Formula; Space group; System; Method; Remark; ω_max(Γ) [1/cm]; lab value
tetragonal InAsO4; I41/a, #88; -; MACE-MPA-0 (machine-learned potential); without LO-TO splitting; 750; -
tetragonal La2PdZnAs2O2; P-4m2, #115; -; r²SCAN; without LO-TO splitting; 419; -
tetragonal Zr5Ru3 intermetallic; P4/mmm, #123; -2.25% uniaxial strain along [110], other dimensions held; HSE06; without LO-TO splitting; 268; -
orthorhombic Ga2AlBP4; Amm2, #38; -4.5% uniaxial strain along [010], other dimensions held; GGA-PBEsol; without LO-TO splitting; 671; -
monoclinic silver barium bromide (AgBa2Br5); C2/c, #15; -; r²SCAN; without LO-TO splitting; 131; -
orthorhombic N2O; Pnma, #62; at 1 GPa; rVV10; without LO-TO splitting; 2235; -
Sn2Ge4SiC; Fmm2; +1.6% uniaxial strain along [001]; GGA-PBEsol; without LO-TO splitting; 545; -
monoclinic aluminum bromide (AlBr2); C2/m, #12; -; HSE06+D3; without LO-TO splitting; 482; -
rhombohedral lutetium indium telluride (LuInTe2); R3m, #160; -; N12; without LO-TO splitting; 140; -
tetragonal ordered In0.5Ga0.5As0.25Sb0.75; P-4m2, #115; -; GGA-PBEsol; without LO-TO splitting; 216; -
Mg3ZnO4; Imm2; -; GGA-PBEsol; without LO-TO splitting; 552; -
tetragonal calcium yttrium sulfide (CaYS2); P4/mmm, #123; -; PET-OMAD-S (machine-learned potential); without LO-TO splitting; 298; -
trigonal ordered Ga0.625In0.375Sb; P3m1, #156; -; MACE-MPA-0 (machine-learned potential); without LO-TO splitting; 198; -
HfAg5; P4/mmm; -; MACE-MPA-0 (machine-learned potential); without LO-TO splitting; 146; -
W6SiAs; Pm-3; -; HSE06; without LO-TO splitting; 309; -
orthorhombic ZnSiO3; Amm2, #38; -; MACE-MPA-0+D3(BJ) (machine-learned potential); without LO-TO splitting; 960; -
tetragonal HfAg2 intermetallic; P4/nmm, #129; -; HSE06; without LO-TO splitting; 165; -
tetragonal NiCuGa2 intermetallic; I-4m2, #119; -; HSE06; without LO-TO splitting; 227; -
hexagonal sodium lutetium oxide (NaLuO2); P63/mmc, #194; -; r²SCAN; without LO-TO splitting; 519; -
orthorhombic Zr3GeO8; Pmmm, #47; -; r²SCAN; without LO-TO splitting; 839; -
hexagonal potassium yttrium sulfide (KYS2); P63/mmc, #194; -; GGA-PBEsol; without LO-TO splitting; 311; -
wurtzite CdTe; P63mc; +3% biaxial strain in the (11-20) plane; LDA; without LO-TO splitting; 145; unstrained CdTe (F-43m): highest zone-centre phonon 141 cm⁻¹ (Raman scattering)
ZnCdSi2As4; I-4; -; r²SCAN; without LO-TO splitting; 394; -
tetragonal sodium mercury telluride (Na2HgTe2); I4/mmm, #139; -; r2SCAN+D3(BJ); without LO-TO splitting; 209; -